DFT results

1. YRuVO6 in Pc: DFT (r2SCAN) maximum local moment m_max 0.91 Bohr magnetons, net magnetization 0.00 T, magnitude of the spin polarisation P at the Fermi energy 0.00 %
2. In2S3 in R3m: r2SCAN+rVV10 formation energy per atom -0.75 eV/atom; vs experiment: In2S3 (I41/amd): formation enthalpy -355.8 kJ/mol, or -0.7375 eV/atom (298 K)
3. Co2Ni in P-3m1: DFT (r2SCAN) formation energy per atom 0.02 eV/atom
4. Gd2Zr2O7 in Fd-3m: hybrid DFT (HSE06) calculated lowest direct bandgap 4.71 eV
5. ThAs in Fm-3m: r2SCAN+rVV10 mean atomic volume 26.9 Å3/atom; vs experiment: volume 26.62 Å³/atom (diffraction)
6. Cu2TiO3(SeO3) in P-1: r2SCAN+rVV10 mean atomic volume 11.8 Å3/atom
7. Ba2SiP4 in I-42d: LAK net spin moment 0.00 Bohr magnetons per atom
8. SmCoSi2 in Cmcm: DFT (r2SCAN) bulk modulus K 130 GPa
9. Co2TiIn in Fm-3m: DFT (r2SCAN) bulk modulus K 149 GPa
10. AsF in P21: r2SCAN+rVV10 formation energy per atom -1.35 eV/atom
11. CoPt in P63/mmc: DFT (r2SCAN) maximum local moment m_max 2.16 Bohr magnetons, net magnetization 1.01 T, magnitude of the spin polarisation P at the Fermi energy 65 %, energetic preference for ferromagnetism over the lowest-lying alternative ordering 75 meV per magnetic atom; vs experiment: CoPt (L1_0, P4/mmm): saturation magnetisation 1.01 T; CoPt (P4/mmm): ordered moment 1.7 μB (powder, for Co, neutron diffraction)
12. BiAuSc2O6 in Imm2: r2SCAN+rVV10 net spin moment 0.00 Bohr magnetons per atom
13. TeO in P21: r2SCAN+rVV10 calculated lowest direct bandgap 1.11 eV
14. Li2O in P-3: DFT (r2SCAN) shear modulus μ 57 GPa, elastic modulus (E) 140 GPa; vs experiment: Li2O (Fm-3m): Young's modulus 140 GPa (ceramic)
15. SrMg3In in Pnma: DFT (r2SCAN) calculated band gap 0.00 eV
16. Be3N2 in Ia-3: an optimally tuned hybrid (PBE-based) calculated difference between the minimum direct gap and the fundamental gap with the optimally tuned hybrid functional 0.00 eV, tuned short-range exact-exchange admixture 29.2 %, mean-square spread of the Wannier orbital chosen for optimal tuning 1.22 Å²